* BaCaSnF8 in Cm, #8: r2SCAN+D3(BJ)-ATM cell volume per atom 15.9 A^3/atom
* K2Li2PtO4 in C2/m, #12, uniaxial strain ε = +0.5% along [001]: PBEsol cell volume per atom 12.0 A^3/atom
* Cu2InGaSe2Te2 in C2, #5, (001) plane strained biaxially by -1.5%: PBEsol cell volume per atom 25.0 A^3/atom
* HfCuSn in P6_3mc, #186, uniaxial strain ε = -2% along [1-100]: MACE-MPA-0 (machine-learned potential) cell volume per atom 18.5 A^3/atom
* MgHf2Pt2 in Immm, #71: PET-OMat-S (machine-learned potential) cell volume per atom 18.9 A^3/atom
* wurtzite aluminum arsenide, at 1 GPa: GAM cell volume per atom 23.6 A^3/atom; vs experiment: AlAs (F-43m) at ambient pressure: volume 22.67 Å³/atom (diffraction)
* VNbWC3 in I4mm, #107, uniaxial strain ε = +1% along [100]: PET-MAD-S 1.6 (machine-learned potential) cell volume per atom 10.3 A^3/atom
* NbOsSb in F-43m, #216: HSE06 cell volume per atom 19.5 A^3/atom
* AgTl4AlSe8 in P-42m, #111: PBEsol cell volume per atom 28.2 A^3/atom
* AgZnVSO3 in P1, #1: r2SCANh cell volume per atom 16.9 A^3/atom
* In3GaAs4 in P-4m2, -0.75% biaxial strain in the (110) plane: PBEsol cell volume per atom 26.6 A^3/atom
* Al3TiRh4 in P4/mmm, #123: HSE06 cell volume per atom 13.5 A^3/atom
* Ni2PbO4 in Fd-3m, #227: HISS cell volume per atom 11.5 A^3/atom
* yttrium oxyiodide in R-3m, #166: MACE-MPA-0+D3(BJ) (machine-learned potential) cell volume per atom 23.7 A^3/atom
* Fe2CoPtNi2 in P4mm, #99: PBEsol cell volume per atom 11.6 A^3/atom
* silicon diselenide in I-42d, #122, (001) plane strained biaxially by +2.4%: PET-OMat-S (machine-learned potential) cell volume per atom 28.4 A^3/atom; vs experiment: unstrained SiSe2 (Ibam): volume 28.28 Å³/atom (diffraction)